Computed values

formula & space group & method & result & experimental value \\
\hline
rhombohedral CdCl$_{6}$Fe$_{2}$O & No. 148 & r²SCAN+U & crystal density 2.63 g/cm3; energy relative to competing phases 63 meV/atom & - \\
RbTbZn2S4 & P-3m1 & r²SCAN+rVV10 & heat of formation -1.51 eV per atom & - \\
orthorhombic AlFe$_{8}$Ge$_{3}$ & No. 25 & r2SCAN & heat of formation -0.01 eV per atom & - \\
trigonal Cl$_{9}$Cs$_{3}$Fe$_{2}$ & No. 164 & r²SCAN+rVV10 & average volume per atom 27.2 Å^3/atom & Cl9Cs3Fe2 (P63/mmc): volume 28.79 Å³/atom (diffraction) \\
cubic beryllium aluminate & No. 227 & r2SCAN & heat of formation -3.18 eV per atom & BeAl2O4 (Pnma): formation enthalpy -2301 kJ/mol (298 K) \\
CsMnAuSe2 & Cmme & HSE06 & calculated minimum direct energy gap 2.52 eV & - \\
Rb3CoCl5 & P2221 & r²SCAN+U+rVV10 & heat of formation -1.82 eV per atom & - \\
Ca2FeIrO6 & P21/c & r2SCAN & crystal density 6.22 g/cm3; energy relative to competing phases 7 meV/atom; cohesive energy per atom 5.39 eV per atom; density of states at the Fermi level 0.08 per eV per atom & - \\